Calculated properties

With HSE06, we obtain for CsCrSnS4 (Pm) a calculated minimum direct energy gap of 2.38 eV and a calculated energy gap including spin-orbit interaction of 1.99 eV. Calculations on K3Na2LiTeO6 (Cc) with r2SCAN yield a calculated minimum direct energy gap of 3.13 eV and a calculated energy gap including spin-orbit interaction of 3.11 eV. With r2SCAN, we obtain for Cs2SrPbF6 (Fm-3m) a calculated minimum direct energy gap of 5.60 eV and a calculated energy gap including spin-orbit interaction of 4.80 eV. Calculations on K3In3RuO8 (R-3m) with r2SCAN yield a calculated minimum direct energy gap of 0.49 eV. With HSE06, we obtain for C4H5O3F3 (C2) a calculated minimum direct energy gap of 7.04 eV and a calculated energy gap including spin-orbit interaction of 6.97 eV. With HSE06, we obtain for LuH2Br (R-3m) a calculated minimum direct energy gap of 2.74 eV and a calculated energy gap including spin-orbit interaction of 2.30 eV. With HSE06, we obtain for H2SO4 (C2/c) a calculated minimum direct energy gap of 8.73 eV and a calculated energy gap including spin-orbit interaction of 8.37 eV. Calculations on Ba2NpF8 (C2/m) with HSE06 yield a calculated minimum direct energy gap of 3.99 eV. Calculations on Sr2ZnTeO6 (C2/m) with HSE06 yield a calculated minimum direct energy gap of 3.46 eV, a calculated energy gap including spin-orbit interaction of 3.47 eV and a calculated direct band gap with SOC of 3.47 eV. When it is measured, the band gap is 4.14 eV (powder, 298 K, diffuse reflectance). With r2SCAN+rVV10, we obtain for PbSnGeCl6 (P42nm) a calculated minimum direct energy gap of 2.46 eV and a calculated energy gap including spin-orbit interaction of 2.01 eV. With HSE06, we obtain for C3H5N5O (P21/c) a calculated minimum direct energy gap of 4.85 eV and a calculated energy gap including spin-orbit interaction of 4.85 eV. With HSE06, we obtain for K2DyBiSe4 (P2/m) (remark: 4f levels left out) a calculated minimum direct energy gap of 2.58 eV.